DFT (PBEsol) run on CaTiAu2Ge in I-4m2 (remark: without LO-TO splitting) finished: highest phonon wavenumber at q = 0 (without LO–TO splitting) = 226 cm^-1
DFT (PBEsol) run on Li4ZnN2 in R-3m (remark: without LO-TO splitting) finished: highest phonon wavenumber at q = 0 (without LO–TO splitting) = 710 cm^-1
BEEF-vdW run on SbNO in Cc, +1% (001) biaxial strain, out-of-plane dimension fixed (remark: without LO-TO splitting) finished: highest phonon wavenumber at q = 0 (without LO–TO splitting) = 812 cm^-1
PET-OMAD-S (machine-learned potential) run on MgAs2 in I4122 (remark: without LO-TO splitting) finished: highest phonon wavenumber at q = 0 (without LO–TO splitting) = 292 cm^-1
rVV10 run on PSeCl in P3m1, on the lattice of AsSeCl (remark: without LO-TO splitting) finished: highest phonon wavenumber at q = 0 (without LO–TO splitting) = 331 cm^-1
r²SCAN+D3(BJ) run on IBr (iodine(I) bromide) in P21/c, under 2 GPa (remark: doubtful: it relaxed to a cell whose proportions differ from the given one's by over 8%; without LO-TO splitting) finished: highest phonon wavenumber at q = 0 (without LO–TO splitting) = 229 cm^-1
DFT (r2SCAN) run on BaYCuS3 in Cmcm (remark: without LO-TO splitting) finished: highest phonon wavenumber at q = 0 (without LO–TO splitting) = 318 cm^-1
DFT (r2SCAN) run on Nb2ZnC in P63/mmc, (10-10) in-plane biaxial strain of +2% (remark: without LO-TO splitting) finished: highest phonon wavenumber at q = 0 (without LO–TO splitting) = 658 cm^-1
r²SCAN+D3(BJ) run on Sn3SeS5 in R3, under uniaxial strain of -2.25% in the [11-20] direction, other dimensions fixed (remark: without LO-TO splitting) finished: highest phonon wavenumber at q = 0 (without LO–TO splitting) = 344 cm^-1
PET-OMAD-S (machine-learned potential) run on HgCd4SSe4 in R3m (remark: without LO-TO splitting) finished: highest phonon wavenumber at q = 0 (without LO–TO splitting) = 271 cm^-1
DFT (PBEsol) run on Li2Ga in Cmcm, -1% [010] uniaxial strain (remark: without LO-TO splitting) finished: highest phonon wavenumber at q = 0 (without LO–TO splitting) = 424 cm^-1
DFT (r2SCAN) run on ZrTiCo2Cu2In2 in P-4m2, -0.8% biaxial strain in the (110) plane (remark: without LO-TO splitting) finished: highest phonon wavenumber at q = 0 (without LO–TO splitting) = 243 cm^-1
DFT (PBEsol) run on TiP4 in C2/m (remark: without LO-TO splitting) finished: highest phonon wavenumber at q = 0 (without LO–TO splitting) = 462 cm^-1
SevenNet-0 (machine-learned potential) run on TaRu5Si4 in P4/mmm, -0.75% biaxial strain in the (110) plane (remark: without LO-TO splitting) finished: highest phonon wavenumber at q = 0 (without LO–TO splitting) = 358 cm^-1
DFT (PBEsol) run on Ta3W5 in I-4m2 (remark: without LO-TO splitting) finished: highest phonon wavenumber at q = 0 (without LO–TO splitting) = 209 cm^-1
DFT (r2SCAN) run on ordered Mo0.75W0.25O3 in Cm, (001) in-plane biaxial strain of +2.4% (remark: without LO-TO splitting) finished: highest phonon wavenumber at q = 0 (without LO–TO splitting) = 1022 cm^-1
PET-OMAD-S (machine-learned potential) run on RuAl7 in P-1 (remark: without LO-TO splitting) finished: highest phonon wavenumber at q = 0 (without LO–TO splitting) = 385 cm^-1
DFT (PBEsol) run on Pt6AuAs in Fm-3m (remark: without LO-TO splitting) finished: highest phonon wavenumber at q = 0 (without LO–TO splitting) = 193 cm^-1
SevenNet-0 (machine-learned potential) run on CoAg2Cu in P4/mmm (remark: without LO-TO splitting) finished: highest phonon wavenumber at q = 0 (without LO–TO splitting) = 177 cm^-1
MACE-MPA-0 (machine-learned potential) run on Ba2HfTaO6 in P4/mmm (remark: without LO-TO splitting) finished: highest phonon wavenumber at q = 0 (without LO–TO splitting) = 583 cm^-1
hybrid DFT (HSE06) run on HfCr2SiC4 in P3m1 (remark: without LO-TO splitting) finished: highest phonon wavenumber at q = 0 (without LO–TO splitting) = 745 cm^-1
MACE-MPA-0 (machine-learned potential) run on Mo3Al5 in Fmm2 (remark: without LO-TO splitting) finished: highest phonon wavenumber at q = 0 (without LO–TO splitting) = 348 cm^-1
hybrid DFT (HSE06) run on K2Ag2ThS4 in C2/m, -1.6% [100] uniaxial strain (remark: without LO-TO splitting) finished: highest phonon wavenumber at q = 0 (without LO–TO splitting) = 288 cm^-1
DFT (PBEsol) run on Au3In in Pmmn, -3% [001] uniaxial strain (remark: without LO-TO splitting) finished: highest phonon wavenumber at q = 0 (without LO–TO splitting) = 156 cm^-1
DFT (PBEsol) run on Y3IrNi2Al3 in P-62m (remark: without LO-TO splitting) finished: highest phonon wavenumber at q = 0 (without LO–TO splitting) = 330 cm^-1
PET-MAD-S 1.6 (machine-learned potential) run on Ta8CuRuRh2 in I4/mmm (remark: without LO-TO splitting) finished: highest phonon wavenumber at q = 0 (without LO–TO splitting) = 206 cm^-1
HSE06+D3 run on AlCl3 (aluminum trichloride) in R-3, under 1.5 GPa (remark: without LO-TO splitting) finished: highest phonon wavenumber at q = 0 (without LO–TO splitting) = 458 cm^-1
DFT (r2SCAN) run on BaMgC2O6 in R-3 (remark: without LO-TO splitting) finished: highest phonon wavenumber at q = 0 (without LO–TO splitting) = 1456 cm^-1
DFT (PBEsol) run on Fe6PbSi in P4/mmm (remark: without LO-TO splitting) finished: highest phonon wavenumber at q = 0 (without LO–TO splitting) = 338 cm^-1
DFT (r2SCAN) run on MgCdSSe in P3m1, (0001) in-plane biaxial strain of -0.5% (remark: without LO-TO splitting) finished: highest phonon wavenumber at q = 0 (without LO–TO splitting) = 312 cm^-1
MACE-MPA-0 (machine-learned potential) run on ThCr2Si2-type LaCo2P2 in I4/mmm, under 2 GPa (remark: without LO-TO splitting) finished: highest phonon wavenumber at q = 0 (without LO–TO splitting) = 354 cm^-1 [measured: LaCo2P2 (I4/mmm) at ambient pressure: highest zone-centre phonon = 347.6 cm⁻¹ (single crystal, Raman)]
BEEF-vdW run on SrZnC2O6 in R-3 (remark: without LO-TO splitting) finished: highest phonon wavenumber at q = 0 (without LO–TO splitting) = 1365 cm^-1